Calculated properties

In experiments on Cs2PuCl6 (P-3m1), the volume is 32.26 Å³/atom (diffraction).
Task: estimate the GGA-PBEsol result for Cs2PuCl6 (P-3m1).
Answer: volume 31.5 Å³/atom

Task: estimate the HSEsol result for Al1 As4 In4 P1 (Imm2) (uniaxial strain ∥ [100]: +2%).
Answer: volume 26.2 Å³/atom

Q: What does r²SCAN give for Ga2 In1 Sb3 (I-4m2) (pressurized to 2 GPa)?
A: The volume is 29.8 Å³/atom.

Task: estimate the PET-MAD-S 1.6 (machine-learned potential) result for Li1 Rh2 Ti1 (P4/mmm).
Answer: volume 13.4 Å³/atom

In experiments on unstrained InS (Pnnm), the volume is 23.29 Å³/atom (diffraction).
Q: What does MACE-MPA-0 (machine-learned potential) give for indium(II) sulfide (Pnnm) (biaxial ε_∥ = +0.5%, (001) plane)?
A: The volume is 25.1 Å³/atom.

Task: estimate the HSE result for HfTiMoPd (P4mm).
Answer: volume 16.9 Å³/atom

Task: estimate the LDA result for Br2 F1 Tl3 (Immm).
Answer: volume 27.7 Å³/atom

Q: What does r²SCAN give for N1 Nb1 Ti3 (Pm-3m)?
A: The volume is 14.5 Å³/atom.

Q: What does r2SCAN+D3(BJ)-ATM give for ordered Cd₀.₇₅Zn₀.₂₅O (P-43m) (biaxial ε_∥ = +1%, (110) plane)?
A: The volume is 15.0 Å³/atom.

Task: estimate the GGA-PBEsol result for AuGaI4 (I-4).
Answer: volume 37.3 Å³/atom

Task: estimate the vdW-DF3-opt2 result for ordered Sn₀.₂₅Si₀.₇₅ (Cm).
Answer: volume 23.6 Å³/atom

Q: What does HSEsol give for Al3 Hg3 O2 S1 Sb3 (Cm)?
A: The volume is 26.2 Å³/atom.

Task: estimate the MS-PBEl result for Pd1 Sb3 Zr2 (P-4m2).
Answer: volume 22.2 Å³/atom

Experiment gives GaN (P63mc) at ambient pressure a volume of 11.52 Å³/atom (diffraction).
Task: estimate the HSE result for zinc-blende GaN (F-43m) (at 8 GPa).
Answer: volume 10.9 Å³/atom

Q: What does SevenNet-0 (machine-learned potential) give for Bi1 Ga2 O8 Sb1 (Cmmm)?
A: The volume is 11.8 Å³/atom.

Q: What does LDA give for ordered Hf₀.₅Zr₀.₅B (Amm2)?
A: The volume is 12.6 Å³/atom.

Q: What does r2SCAN+D3(BJ) give for Cs1 La2 O4 Rb1 (P-6m2) (biaxial ε_∥ = -1.5%, (0001) plane)?
A: The volume is 19.8 Å³/atom.

Q: What does r²SCAN give for ZnCd3SSe2Te (Cm) (+3% uniaxial strain along [010])?
A: The volume is 27.9 Å³/atom.

Task: estimate the MACE-MPA-0 (machine-learned potential) result for Fe5 Ru1 (C2/m).
Answer: volume 12.3 Å³/atom

Task: estimate the PET-OMat-S (machine-learned potential) result for Rh1 Ti2 Zr1 (P4/mmm).
Answer: volume 17.3 Å³/atom

Task: estimate the r²SCAN result for bismuth pyrostannate (C2/m) (pressurized to 12 GPa).
Answer: volume 12.5 Å³/atom

Q: What does vdW-DF3-opt2 give for Ge1 S1 Sc2 (P6₃/mmc)?
A: The volume is 19.2 Å³/atom.

Task: estimate the HSE12s result for Ag1 Hf1 (P2₁/m).
Answer: volume 20.2 Å³/atom

Task: estimate the GGA-PBEsol result for C1 N2 V1 W2 (Amm2).
Answer: volume 9.6 Å³/atom